Simulation summary

Task: estimate the HSE12 result for tetragonal NdCuGa₃ (No. 107).
Answer: electronic density of states near the Fermi level (within about 0.2 eV) 0.221 states/eV per atom, DOS spin polarization near EF -3.39 % and largest on-site spin moment 3.050 Bohr magnetons
In experiments on it, the ordered moment is 2.33 μB (single crystal, for Nd, 0.3 K, single-crystal neutron diffraction).

Q: What does PBEsol+SOC give for tetragonal Gd₂Pt₅Si₂ (No. 123)?
A: The electronic density of states near the Fermi level (within about 0.2 eV) is 0.461 states/eV per atom, the largest on-site spin moment is 6.753 Bohr magnetons and the largest orbital moment magnitude on any atom is 0.065 Bohr magnetons.

Task: estimate the MS1 result for MnP-type NiSi (No. 62).
Answer: electronic density of states near the Fermi level (within about 0.2 eV) 0.265 states/eV per atom

Task: estimate the MS1 result for orthorhombic Mg₃Pt₃Zn₂ (No. 71).
Answer: electronic density of states near the Fermi level (within about 0.2 eV) 0.243 states/eV per atom

Q: What does rev-vdW-DF2 give for Rh3NiAl6 (Amm2) (at 8 GPa)?
A: The electronic density of states near the Fermi level (within about 0.2 eV) is 0.431 states/eV per atom.

Task: estimate the r²SCAN result for monoclinic Ba₂InBiP (No. 11) (external pressure of 0.5 GPa).
Answer: electronic density of states near the Fermi level (within about 0.2 eV) 0.444 states/eV per atom

Task: estimate the GGA-PBEsol result for trigonal Ti₃TaTl₂C₂ (No. 156).
Answer: electronic density of states near the Fermi level (within about 0.2 eV) 0.374 states/eV per atom

Q: What does r²SCAN give for monoclinic FeWS₂Se₂ (No. 12)?
A: The electronic density of states near the Fermi level (within about 0.2 eV) is 0.499 states/eV per atom, the DOS spin polarization near EF is -0.37 % and the largest on-site spin moment is 3.064 Bohr magnetons.

Task: estimate the GGA-PBEsol result for Pt4In3Tl (Fmmm).
Answer: electronic density of states near the Fermi level (within about 0.2 eV) 0.391 states/eV per atom, Hill shear modulus 8.57 GPa, Young's modulus (Voigt–Reuss–Hill average) 25.23 GPa, Poisson's ratio νH in the Hill approximation 0.471, longitudinal wave speed cL in a polycrystal 3.198 km/s and aggregate shear-wave velocity VS 0.744 km/s

Task: estimate the GGA-PBEsol result for BaPd2Ga (R-3m) (-1.5% biaxial strain in the (0001) plane, other dimensions held).
Answer: electronic density of states near the Fermi level (within about 0.2 eV) 0.457 states/eV per atom, average Fermi velocity 5.053 10⁵ m/s, E_strained − E_unstrained 5.877 meV per atom and avg. in-plane stress (+ = tension) -2.611 GPa

Task: estimate the r²SCAN+rVV10 result for tetragonal InCuBi₂O₂S₂ (No. 115).
Answer: electronic density of states near the Fermi level (within about 0.2 eV) 0.229 states/eV per atom

Task: estimate the GGA-PBEsol result for tetragonal VTaCoSi₂ (No. 119).
Answer: electronic density of states near the Fermi level (within about 0.2 eV) 0.878 states/eV per atom, DOS spin polarization near EF -3.52 % and largest on-site spin moment 1.222 Bohr magnetons

Task: estimate the r²SCAN result for Eu2PBr (R-3m) (remark: doubtful: the average over energy may be far from the value at the Fermi level itself, and can even change the other way).
Answer: electronic density of states near the Fermi level (within about 0.2 eV) 1.840 states/eV per atom

Task: estimate the GGA-PBEsol result for orthorhombic Cu₂Al (No. 71).
Answer: electronic density of states near the Fermi level (within about 0.2 eV) 0.240 states/eV per atom, average Fermi velocity 10.35 10⁵ m/s, Hill shear modulus 44.54 GPa, Young's modulus (Voigt–Reuss–Hill average) 121.1 GPa, Poisson's ratio νH in the Hill approximation 0.360 and longitudinal wave speed cL in a polycrystal 5.410 km/s

Task: estimate the r²SCAN result for trigonal Ir₃Ni₂Cu (No. 156).
Answer: electronic density of states near the Fermi level (within about 0.2 eV) 1.258 states/eV per atom

Q: What does GGA-PBEsol give for rhombohedral Lu₃IrO (No. 167)?
A: The electronic density of states near the Fermi level (within about 0.2 eV) is 0.851 states/eV per atom.